Calculations on HgYAuGa [F4̄3m] with r²SCAN yield a heat of formation of -0.5 eV/atom.
With r²SCAN, we obtain for ScGaAlN₃ [P3m1] a heat of formation of -1.2 eV/atom.
Calculations on W₃MoGeSi₇ [P4mm] with vdW-DF3-opt2 yield a heat of formation of -0.3 eV/atom.
Calculations on Fr6O2IBr [P-6m2] with PBEsol yield a polycrystalline longitudinal elastic wave velocity v_l of 1.652 km s⁻¹, a v_t (polycrystal) of 0.834 km s⁻¹ and a Θ_D (elastic) of 81.43 K.
With EAM (force field), we obtain for TiPtAl [P6₃/mmc] (+1.2% uniaxial strain along [11-20]) a mean atomic volume of 17 Å³/atom.
Calculations on AsTe₂ [C2/m] with PBEsol yield a heat of formation of 0.0 eV/atom.
With PBEsol, we obtain for Rh₂In₂Sn [P3̄m1] (+1.5% biaxial strain in the (0001) plane) a mean atomic volume of 19 Å³/atom.
With rVV10, we obtain for Sn₅SSe₃Te [I4mm] (remark: doubtful: it includes the strain energy of another functional's geometry) a heat of formation of -0.4 eV/atom.
With r²SCAN, we obtain for Be₃Hg₂ZnSe₆ [P3m1] an electron band mass of 0.11 m_e.
With HSE06, we obtain for Cu₂GaSi [P4/mmm] a theoretical VBM–CBM gap of 0.0 eV.
Calculations on Sn4Se5 [I4/m] with PBEsol yield a DOS within ~0.2 eV of E_F of 0.500 states/eV per atom, a Voigt–Reuss–Hill shear modulus of 17.26 GPa, a VRH Young's modulus of 46.00 GPa, an elastic stiffness constant C11 of 82.67 GPa, an elastic stiffness constant C12 of 26.64 GPa and an elastic stiffness constant C13 of 24.66 GPa.
Calculations on MgAgP [P4/nmm] with r²SCAN yield a density of 5.128 g/cm3, a mean nearest-neighbor separation of 2.613 angstrom, a length of lattice vector a of 3.957 angstrom, a c-axis length of 6.746 angstrom and a mean bond length between the Ag site and its 12 nearest neighbours of 2.856 angstrom.
With HISS, we obtain for Nb₄B₂SnSb [P6̄m2] a DOS within ~0.2 eV of E_F of 0.231 states/eV per atom.
Calculations on Ni2PdSi2 [P4/mbm] with r²SCAN yield an e-ph resistivity at room temperature (I ∥ ab) of 18.49 μΩ·cm, a phonon-limited resistivity along the c axis at room temperature of 21.71 μΩ·cm, a λ_e-ph of 0.141 and an electron MFP at room temperature of 17.51 nm.
With r²SCAN, we obtain for PtSi₄C₄Sn [P3m1] (+0.5% biaxial strain in the (11-20) plane) a mean atomic volume of 13 Å³/atom.
Calculations on AgHg₂GaTe₄ [I4̄2m] (-1.2% biaxial strain in the (001) plane) with r2SCAN+D3(BJ)-ATM+SOC yield an elastic strain energy of 1.235 meV atom⁻¹ and a direction-averaged in-plane stress σ_ip (positive for tension) of -0.515 GPa.
With TASK, we obtain for Be2SSe [I-42d] (at 4 GPa) a theoretical VBM–CBM gap of 3.9 eV.
With PBEsol, we obtain for CaPbSO₆ [P312] a mean atomic volume of 12 Å³/atom.
Calculations on TiAuIn₂ [P4/mmm] with MS-PBEl yield a mean atomic volume of 19 Å³/atom.
With HSE06, we obtain for HfZrZnIn [P4mm] a heat of formation of -0.2 eV/atom.
Calculations on InAlGe₂ [P4/mmm] with HSE06 (remark: doubtful: it relaxed to a cell whose proportions differ from the given one's by over 8%; without LO-TO splitting) yield a highest Γ-point phonon frequency of 224 1/cm.
Calculations on ZnPt₂Si₂ [C2/m] with PBEsol yield a heat of formation of -0.5 eV/atom.
Calculations on ZrCl₃Br [Pmn2₁] with HSE06+D3(BJ) yield a lowest q = 0 optical phonon frequency ν_opt (minus sign if imaginary) of 35.20 1/cm.
With HSE06, we obtain for zirconium monogermanide [Cmcm] (remark: doubtful: it includes the strain energy of another functional's geometry) a heat of formation of -0.9 eV/atom.
With optB88-vdW, we obtain for Li₂TiSe₃ [Imm2] a theoretical lowest direct band-gap energy E_dir of 1.710 eV.
With PBEsol, we obtain for InGaPoSe2 [Cc] a lowest q = 0 optical phonon frequency ν_opt (minus sign if imaginary) of 29.44 1/cm.
With HSE06, we obtain for Ba₄BiTe₂Br [I4/mmm] (on the lattice of Sr4BiTe2Br) a mean nearest-neighbor separation of 3.333 angstrom and a mean bond length between the Ba site and its 6 nearest neighbours of 3.348 angstrom.
Calculations on HgAt₂ [P4₂/nmc] with HSE06+D3 yield a theoretical lowest direct band-gap energy E_dir of 1.220 eV.
With r2SCAN0, we obtain for InGa₄BAs₆ [P3m1] a theoretical lowest direct band-gap energy E_dir of 0.996 eV.
Experimentally, GaTe (P63/mmc) has a highest zone-centre phonon of 287.1 cm⁻¹ (film, micro-Raman). Calculations on hexagonal gallium monotelluride [P6₃/mmc] (-1.2% uniaxial strain along [1-100]) with rVV10 (remark: without LO-TO splitting) yield a highest Γ-point phonon frequency of 267 1/cm.
Calculations on Sc₃C₂ [R3̄m] (on the lattice of Sc3N2) with r²SCAN (remark: without LO-TO splitting) yield a highest Γ-point phonon frequency of 676 1/cm.
With PBEsol, we obtain for HgPbS [P3m1] (on the lattice of HgSnS) a mean nearest-neighbor separation of 2.821 angstrom and a mean bond length between the Pb site and its 6 nearest neighbours of 2.956 angstrom.